RuCo2Ni2Si10 [R3m], -2.4% biaxial strain in the (0001) plane; MACE-MPA-0 (machine-learned potential); E<sub>strain</sub>: 11.80 meV atom⁻¹; average in-plane stress (tensile positive): -5.802 GPa
Ir<sub>2</sub>TeSeF<sub>2</sub> [No. 156], P3m1 ordering, 25% unlike pairs; rev-vdW-DF2; volume per atom: 18 Å³/atom
Y2Ag2Al3 [C2/m]; PET-OMat-S (machine-learned potential); minimum optical phonon frequency ω<sub>min</sub> at the Γ point (imaginary modes negative): 84.80 1/cm
Pd<sub>2</sub>FeCo [No. 44]; LDA; orbital moment of the most magnetic element: 0.052 Bohr magnetons
CIN [No. 160], P = 2 GPa; HSE06+D3; volume change: -18.96 %
WAlO<sub>4</sub> [No. 65]; r2SCAN-L; volume per atom: 10 Å³/atom [expt.: WAlO4 (C2/m): volume = 9.78 Å³/atom (diffraction)]
CsAgRuCl<sub>6</sub> [No. 149]; r2SCAN; net spin moment: 0.2 μB/atom
NbNi4Al [F-43m]; LDA; DOS within ~0.2 eV of E<sub>F</sub>: 1.058 states/eV per atom
Ta4ReS10 [Cm], on the lattice of Ta4ReSe10; rVV10; net spin moment: 0.1 μB/atom
PbFe<sub>4</sub>As<sub>10</sub>O<sub>22</sub> [No. 2], -1% (001) biaxial strain; HSE06 (remark: not the ground state); net spin moment: 0.5 μB/atom
Nb<sub>8</sub>Co [No. 139]; MACE-MPA-0 (machine-learned potential); volume per atom: 17 Å³/atom
Ca<sub>2</sub>SeF<sub>2</sub> [No. 164], keeping the Ca<sub>2</sub>SF<sub>2</sub> lattice; DSH; computed energy gap: 5.2 eV
CsMnF6 [R-3m]; PBEsol; net spin moment: 0.2 μB/atom
GeP (germanium monophosphide) [No. 36]; rev-vdW-DF2; harmonic mean of the directional hole effective masses: 0.419 m0
SbPTe [No. 129]; rev-vdW-DF2 (remark: doubtful: it includes the strain energy of another functional's geometry); heat of formation: 0.2 eV/atom
MgNi<sub>2</sub>Sb [No. 225]; PBEsol; ρ: 7.715 g/cm^3; average nearest-neighbor distance: 2.641 Å; a-axis lattice constant: 6.099 Å; avg. NN distance at the Mg site (8 neighbors): 2.641 Å [expt.: a = 6.05 Å (L2_1)]